tetragonal SrPbTi2O6 (strontium lead titanium oxide) in I4mm (+0.75% uniaxial strain along [100]) was studied in PBE, where its strain energy equals 0.238 meV per atom and its uniaxial stress (tension positive) equals 0.549 GPa.
NiAs-type VS in P6_3/mmc was studied in LDA (remark: doubtful: it includes the strain energy of another functional's geometry), where its E_form equals -1.14 eV/atom. In experiments on it, the formation enthalpy is -188 kJ/mol (B8, 298 K).
Within PET-OMat-S (machine-learned potential), monoclinic Sc2BiFeO6 (scandium bismuth iron oxide) in Cm is found to have a volume of 18.0 A^3/atom.
tetragonal ScP2S4Cl in P4/mmm was studied in PET-MAD-S 1.6 (machine-learned potential), where its E_form equals -0.56 eV/atom.
orthorhombic ordered Ga0.5Al0.5N in Pmn2_1 (+1.6% biaxial strain in the (001) plane) was studied in PBE, where its hole effective mass (harmonic mean over directions) equals 0.557 m_e, its strain energy equals 7.144 meV per atom and its mean in-plane stress (negative in compression) equals 6.399 GPa.
Within HSE06@PBE, orthorhombic ordered In0.5Ga0.5P in Pmn2_1 (-0.75% biaxial strain in the (001) plane) is found to have a theoretical minimum direct band gap of 1.573 eV. When unstrained In0.5Ga0.5P (alloy, F-43m) is measured, the band gap is 1.9 eV (295 K).
Within PBEsol, rhombohedral ordered Sr2Hg0.5Cd0.5Ge in R-3m (at 2 GPa) is found to have a volume of 27.4 A^3/atom.
Within PBEsol, delta-HfN is found to have a bulk modulus B0 of 291 GPa. Measurements on it find a bulk modulus of 306 GPa (rock salt).
Within LDA, orthorhombic ordered Mg0.75Zn0.25O in Cmmm is found to have a volume of 9.2 A^3/atom.
Within GW (G₀W₀@PBEsol), AlBN2 in P-6m2 is found to have a theoretical VBM–CBM gap of 4.40 eV.
K2Li2AsBr in R3m was studied in PBEsol, where its volume equals 32.6 A^3/atom.
A two-dimensional crystal of MoReS4 (molybdenum rhenium sulfide) (+0.75% biaxial strain in its plane) was studied in LDA (VWN), where its DOS within ~0.2 eV of EF equals 0.581 states/eV per atom.